D019 WCo3 (space group P63/mmc), -3% biaxial strain in the (0001) plane
functional: HSE06 hybrid DFT
remark: doubtful
volume: 11 Å³/atom
lab value: unstrained WCo3 (P63/mmc): volume = 11.69 Å³/atom (diffraction)

AuLaSrSTe₂ (space group #63), (001) biaxial strain, ε = -0.8%
functional: PET-OMat-S (machine-learned potential)
volume: 29 Å³/atom

Nb3W (space group Pm-3n)
functional: optB88-vdW
volume: 18 Å³/atom

La₂Cl₃I₃ (space group #174)
functional: r2SCAN meta-GGA
volume: 33 Å³/atom

CdZnTe2 (space group I-42d)
functional: r2SCAN meta-GGA
volume: 32 Å³/atom

Al₃Ag₂Ti (space group #6)
functional: DFT-LDA
volume: 16 Å³/atom

Zr4Al5B3 (space group P-6m2)
functional: r2SCAN meta-GGA
volume: 15 Å³/atom

Sn₂Mg₂Sr (space group #139), ε_[110] = +1.2%, uniaxial
functional: LAK
volume: 29 Å³/atom

1T-tantalum disulfide (space group #164), (0001) biaxial strain, ε = +1.2%
functional: DFT-LDA
volume: 18 Å³/atom
lab value: unstrained TaS2 (Fmm2): volume = 35.06 Å³/atom (diffraction)

Ga2Al2N3As (space group Pmm2)
functional: SevenNet-l3i5 (machine-learned potential)
remark: doubtful: it relaxed to a cell whose proportions differ from the given one's by over 8%
volume: 13 Å³/atom

TaAgCs₂Se₄ (space group #70)
functional: HSE06 hybrid DFT
volume: 37 Å³/atom

niobium monoxide (space group #221), at 5 GPa
functional: GGA-PBEsol
volume: 12 Å³/atom
lab value: NbO (Pm-3m) at ambient pressure: volume = 12.44 Å³/atom (diffraction)